{"formula": "CeTi2O6", "sg": "P-31m", "case": "(11-20) surface, 10.1 Å film", "measured": "bulk CeTi2O6 (C2/m): band gap = 2.7 eV", "xc": "DFT-HSE06", "calculated smallest direct gap [eV]": 3.726}
{"formula": "Ca₂SiS₄ (001) surface", "sg": "Fddd, orthorhombic", "case": "11.2 Å slab", "xc": "N12", "calculated smallest direct gap [eV]": 2.812}
{"formula": "AuAlS₂ (110) surface", "sg": "P2/c, monoclinic", "case": "9.4 Å slab", "xc": "DFT-HSE06", "calculated smallest direct gap [eV]": 2.131}
{"formula": "Cd₃O₂Cl₂ (001) surface", "sg": "P2₁/c, monoclinic", "case": "14.9 Å slab", "xc": "DFT-HSE06", "calculated smallest direct gap [eV]": 3.016}
{"formula": "CdSnGe₂O₆ (001) surface", "sg": "C2/c, monoclinic", "case": "7.9 Å slab", "xc": "DFT (LDA)", "calculated smallest direct gap [eV]": 1.517}
{"formula": "HfO2", "sg": "Pbcn", "case": "(001) surface, 10.4 Å film", "measured": "bulk HfO2 (monoclinic, P21/c): smallest direct gap = 5.61 eV (powder, 300 K, diffuse reflectance)", "xc": "DFT-HSE06", "calculated smallest direct gap [eV]": 5.133}
{"formula": "Sn₄PtS₉Se", "sg": "Cm, monoclinic", "case": "two-dimensional (2D) nanosheet, 2 monolayers", "xc": "HSE06+D3(BJ)", "calculated smallest direct gap [eV]": 2.341}
{"formula": "YAgSe₂", "sg": "P4̄2₁m, tetragonal", "xc": "DFT-HSE06", "calculated smallest direct gap [eV]": 1.861}
{"formula": "In3Ga2As2Sb3", "sg": "I-4m2", "case": "(100) surface, 8.7 Å film", "xc": "DFT-r2SCAN", "calculated smallest direct gap [eV]": 0.592}
{"formula": "2H-WTe₂", "case": "two-dimensional (2D) nanosheet, 2 monolayers", "xc": "DFT-HSE06", "calculated smallest direct gap [eV]": 1.410}
{"formula": "SrO4Cl2", "sg": "Ccce", "xc": "r2SCAN+rVV10", "calculated smallest direct gap [eV]": 3.046}
{"formula": "TiSiO4", "sg": "P-421m", "case": "(001) surface, 5.7 Å film", "xc": "DFT-HSE06", "calculated smallest direct gap [eV]": 4.378}
{"formula": "Ga2PSb", "sg": "Cm", "case": "(010) surface, 6.1 Å film", "xc": "DFT-HSE06", "calculated smallest direct gap [eV]": 0.996}
{"formula": "Mg2CdZnO4", "sg": "I-42m", "case": "(100) surface, 4.7 Å film", "xc": "vdW-DF2", "remark": "doubtful: the gap is so narrow that the bands may be crossed or inverted", "calculated smallest direct gap [eV]": 0.159}
{"formula": "In5P2As2Sb", "sg": "Cm", "xc": "DFT-HSE06", "calculated smallest direct gap [eV]": 0.433}
{"formula": "MgCd2Se3", "sg": "P-3m1", "case": "(10-10) surface, 10.3 Å film", "xc": "N12-SX", "calculated smallest direct gap [eV]": 1.218}